Within HSE06+D3(BJ), a neutral S-on-Sn antisite in PdSnS4 (C2/m) (36-atom cell) is found to have a computed largest energy gap near the Fermi level of 1.123 eV and a computed E_LUMO − E_HOMO of 1.123 eV.
Pd8Al(001) (I4/mmm) (3.9 Å thick) was studied in vdW-DF, where its work function φ equals 4.91 eV.
Within r2SCAN meta-GGA, ScCoGe(10-10) (P-62m) (16.5 Å thick) is found to have a density of states within about 0.2 eV of the Fermi energy of 0.669 states/eV per atom.
NaSnF2Br (P21/m) was studied in DFT (PBEsol), where its formation enthalpy equals -2.06 eV atom⁻¹.
Within SevenNet-l3i5 (machine-learned potential), the (001) surface of CaMg2Cu2 (C2/m) (10.0 Å film) is found to have a surface energy of 0.67 J/m2.
Neutral v_Zn (site 1 of 2) in Zn3GeSb4 (I-42m) (32-atom supercell) was studied in HSE06 hybrid DFT, where its density of states within about 0.4 eV of the Fermi energy equals 0.396 states/eV per atom.
The (010) surface of VNb2TaO8 (Imm2) (10.2 Å film) was studied in HSE06 hybrid DFT (remark: not the ground state), where its density of states within about 0.2 eV of the Fermi energy equals 0.084 states/eV per atom, its spin polarisation of the electronic states near the Fermi level equals -99.69 % and its largest on-site spin moment equals 2.249 Bohr magnetons.
Within DFT (PBEsol), FrRhF6(11-20) (R-3) (8.0 Å thick) is found to have a density of states within about 0.2 eV of the Fermi energy of 0.975 states/eV per atom, a spin polarisation of the electronic states near the Fermi level of -100 % and a largest on-site spin moment of 1.028 Bohr magnetons.
Se_I in ZrVI6 (P-31m) (1-in-18 replacement) was studied in r2SCAN meta-GGA (remark: not the ground state), where its net spin magnetisation per cell equals 8 Bohr magnetons and its largest on-site spin moment equals 2.636 Bohr magnetons.
Within r2SCAN+D3(BJ)-ATM, In2Ga3P2Sb3(010) (Cm) (8.5 Å thick) is found to have an ionization potential of 5.06 eV.
Experimentally, undoped AlAgTe2 (I-42d) has a band gap of 2.3 eV. A Be substitutional on Ag in chalcopyrite AlAgTe2 (1/10 substitution) was studied in mBEEF, where its computed largest energy gap near the Fermi level equals 1.650 eV and its computed E_LUMO − E_HOMO equals 0.000 eV.
Within DFT (PBEsol), Mg2PdBi(110) (P4/mmm) (4.6 Å thick) is found to have a work function φ of 3.93 eV.